DFT results

Within r2SCAN, Zn6SeTe5 (P3m1) (uniaxial [1-100] strain of +1%) is found to have a harmonic mean of the directional hole effective masses of 0.287 m0.
Sc3YGa2N6 (Cm) (lattice fixed to that of Sc3YAl2N6) was studied in PBE, where its harmonic mean of the directional hole effective masses equals 0.657 m0.
Sn6C5Ge (R3) was studied in PBEsol (remark: doubtful: the gap is so narrow that the bands may be inverted), where its harmonic mean of the directional hole effective masses equals 0.142 m0.
Within PBEsol, La4LuSc3O12 (P-1) (uniaxial [001] strain of +1%) (remark: doubtful) is found to have a harmonic mean of the directional hole effective masses of 1.101 m0.
Within LDA, ordered ZnSn0.5Ge0.5N2 (Pc) is found to have a harmonic mean of the directional hole effective masses of 0.350 m0.
Within PBEsol+D3(BJ), ordered AlP0.25Sb0.5As0.25 (Pm) is found to have a harmonic mean of the directional hole effective masses of 0.319 m0.
CdCl2-type NiCl2 (R-3m) was studied in LDA+U, where its harmonic mean of the directional hole effective masses equals 1.282 m0 and its max. atomic spin moment m_s equals 1.640 μ_B. When it is measured, the ordered moment is 2.11 μB (for Ni).
Within GLLB-SC, Zr3Ge3N8 (R3) (+2% (0001) biaxial strain) is found to have a harmonic mean of the directional hole effective masses of 2.784 m0.
Within LDA, Tl2InI3 (Cmmm) (P = 1.5 GPa) (remark: doubtful: the gap is so narrow that the bands may be inverted) is found to have a harmonic mean of the directional hole effective masses of 0.224 m0.
ordered CaZr0.5Ti0.5O3 (P4/mmm) was studied in PW91, where its harmonic mean of the directional hole effective masses equals 1.443 m0.
YAlN2 (P3m1) was studied in PBE, where its harmonic mean of the directional hole effective masses equals 1.995 m0.
Within r2SCAN, PbSrTi2O6 (P4/mmm) (remark: doubtful) is found to have a harmonic mean of the directional hole effective masses of 1.412 m0.